Compound & Symmetry & Case & Functional & Volume [Å³/atom] & measured \\
\hline
Ba3ZrTi2O9 & P4mm, No. 99 & - & r2SCAN meta-GGA & 13.5 & - \\
GeSiO4 & Cmmm, No. 65 & +1% uniaxial strain along [010] & optB88-vdW & 9.0 & - \\
Ga2Te5 & I4/m, No. 87 & - & RPBE & 37.9 & - \\
GeCdZn2O4 & Pm & - & MACE-MPA-0 (machine-learned potential) & 13.6 & - \\
CuAl7 & C2/m, No. 12 & -3.6% biaxial strain in the (001) plane & PET-OMat-S (machine-learned potential) & 15.2 & - \\
γ-GeTe & - & - & rev-vdW-DF2 & 27.0 & GeTe (Fm-3m): volume = 26.81 Å³/atom (diffraction) \\
In2GaAsSb2 & Pmn21, No. 31 & - & DFT-LDA & 29.6 & - \\
B1 CaTe & - & - & PET-OMat-S (machine-learned potential) & 32.8 & volume = 31.93 Å³/atom (diffraction) \\